[PBE0] sodalite-type WAl6Ca4O16 in I-43m: calculated least direct gap = 6.29 eV
[rev-vdW-DF2] h-lutetium manganite in P63cm: isotropic shear modulus = 74.6 GPa, isotropic Young's modulus = 195 GPa, isotropic Poisson's ratio = 0.306, elastic constant C11 = 225 GPa, elastic constant C12 = 115 GPa, elastic constant C13 = 128 GPa
[DD-RSH-CAM with spin-orbit coupling] tetragonal zinc antimonate in P42/mnm, r2SCAN-optimized structure: calculated band gap = 4.1 eV [measured: optical gap 3.38 eV (the weak onset of a forbidden direct transition, at an unstated temperature, from a Tauc plot, on a single crystal)]
[B3LYP] santarosaite (copper metaborate): lattice constant a = 11.551 Å, lattice constant c = 5.675 Å [measured: a = 11.484, c = 5.62 Å (tetragonal)]
[revTPSS] Pb in Fm-3m: longitudinal speed of sound = 2.40 km/s, transverse speed of sound = 1.10 km/s, Debye temperature = 117 K [measured: longitudinal speed of sound 2160 m/s (298 K, annealed), transverse speed of sound 700 m/s (293 K), Debye temperature 88 K (approximate value)]
[optB88-vdW] anti-ReO3 copper nitride: lattice constant a = 3.825 Å [measured: a = 3.807 Å (ReO3 type)]
[r2SCANh] tetragonal Ag2Y in I4/mmm: lattice constant a = 3.720 Å, lattice constant c = 9.197 Å [measured: a = 3.701, c = 9.201 Å (MoSi2 type)]
[PET-MAD (a learned potential that was trained on r2SCAN), at its own relaxed structure and not DFT's] B2 RuTi: volume = 15 Å³/atom [measured: volume 14.47 Å³/atom (diffraction)]
[PBE+D3] V2CAs MAX phase: longitudinal speed of sound = 7.59 km/s, transverse speed of sound = 4.36 km/s, Debye temperature = 633 K [measured: Debye temperature 444 K (211 MAX phase, calorimetric)]
[r2SCANh] chalcopyrite copper gallium sulfide: bulk modulus = 86 GPa [measured: bulk modulus 96 GPa]
[r2SCAN+D4] monoclinic BGSe in Pc: lattice constant a = 7.657 Å, lattice constant b = 6.535 Å, lattice constant c = 14.749 Å, cell angle β = 121.05 degrees [measured: a = 7.625, b = 6.511, c = 14.702 Å (X-ray diffraction, on the paper's own axes)]
[optB86b-vdW] cobalt triantimonide skutterudite (remark: without LO-TO splitting): highest zone-center phonon = 265 cm-1 [measured: highest zone-centre phonon 275 cm⁻¹ (skutterudite, highest infrared-active F_u mode, far-infrared spectroscopy)]
[HSE06 with spin-orbit coupling] monoclinic In3CuK2Se6 in C2/c, geometry from r2SCAN plus rVV10 nonlocal correlation: calculated band gap = 1.8 eV
[HSE06+D3] Magnéli phase tetratitanium heptoxide: calculated band gap = 1.4 eV [measured: Ti4O7 (phase not stated): optical gap 0.25 eV (low-temperature phase, approximate, optical absorption onset)]
[vdW-DF-cx] monoclinic chromium tetraphosphide in C2/c: spin moment of Cr = 0.00 μB
[RPBE] tetragonal ZnEu2Ge2OS6 in P-421m: spin moment of Eu = 6.79 μB
[r2SCAN+rVV10] tetragonal terbium tetraboride in P4/mbm: lattice constant a = 7.100 Å, lattice constant c = 4.017 Å [measured: a = 7.118, c = 4.029 Å (tetragonal)]
[revPBE+D3] cubic Ti4CdCu3O12 in Im-3: volume = 10 Å³/atom [measured: volume 10.09 Å³/atom (diffraction)]
[BEEF-vdW] scheelite-type calcium molybdate in I41/a: isotropic shear modulus = 33.6 GPa, isotropic Young's modulus = 86.4 GPa, isotropic Poisson's ratio = 0.286, elastic constant C11 = 123 GPa, elastic constant C12 = 45.3 GPa, elastic constant C13 = 42.3 GPa [measured: shear modulus 39.9 GPa (powellite, single crystal, 298 K, isotropic average), Young's modulus 103 GPa, Poisson's ratio 0.291 (293 K, Hill average from single-crystal elastic constants), C11 144 GPa (powellite, single crystal, 298 K), C12 64.8 GPa (single crystal, 293 K), C13 47 GPa (powellite, single crystal, 298 K)]
[HSEsol] Ba3Zr2S7 in P42/mnm: lattice constant a = 7.052 Å, lattice constant c = 25.080 Å [measured: a = 7.071, c = 25.418 Å (n=2 Ruddlesden-Popper, tetragonal, single crystal, 100 K, single-crystal X-ray diffraction)]
[PBE+D3] CsCl-type IrZr: lattice constant a = 3.272 Å [measured: a = 3.318 Å (B2)]
[LAK] cubic Ni2Sc in Fd-3m: magnetic moment = 0.0 μB/atom
[AFQMC] cubic barium fluoride, r2SCAN-optimized structure (remark: in a supercell of 6 atoms, carried to the infinite crystal by the RPA): volume = 20 Å³/atom [measured: volume 19.86 Å³/atom (diffraction)]
[PBE+D3] rutile zinc fluoride in P42/mnm (remark: without LO-TO splitting): highest zone-center phonon = 496 cm-1 [measured: highest zone-centre phonon 522 cm⁻¹ (rutile, B2g Raman)]
[HSE06] orthorhombic CdTmCsTe3 in Cmcm: lattice constant a = 4.496 Å, lattice constant b = 17.239 Å, lattice constant c = 11.763 Å [measured: a = 4.457, b = 16.824, c = 11.696 Å (293 K, diffraction, on the paper's own axes)]
[BEEF-vdW] reedmergnerite (NaSi3BO8): calculated least direct gap = 5.44 eV
[r2SCAN+rVV10] SbTeI in C2/m: lattice constant a = 13.865 Å, lattice constant b = 4.250 Å, lattice constant c = 9.355 Å, cell angle β = 129.02 degrees [measured: a = 13.698, b = 4.229, c = 9.191 Å (monoclinic, single crystal, single-crystal XRD, on the paper's own axes)]
[PBE0] CdI2-type tin diselenide: formation energy = -0.4 eV/atom [measured: formation enthalpy -0.4308 eV/atom (298 K)]
[PBE0] willemite (zinc silicate): lattice constant a = 13.979 Å, lattice constant c = 9.316 Å [measured: a = 13.949, c = 9.288 Å (diffraction)]
[r2SCAN] monoclinic calcium tetraborate in P21/c: cohesive energy = 6.70 eV per atom
[vdW-DF-cx] orthorhombic Cs2Sb in Pnma: lattice constant a = 15.924 Å, lattice constant b = 6.267 Å, lattice constant c = 11.079 Å [measured: a = 15.985, b = 6.319, c = 10.995 Å (diffraction, on the paper's own axes)]
[LDA] Sr3Cu2Sc2O5S2 in I4/mmm: volume = 14 Å³/atom [measured: volume 15.42 Å³/atom (diffraction)]